Crystal; Method; Cell volume per atom [Å^3/atom]; measured
2-MnP4; r²SCANh; 14.4; volume 14.61 Å³/atom (diffraction)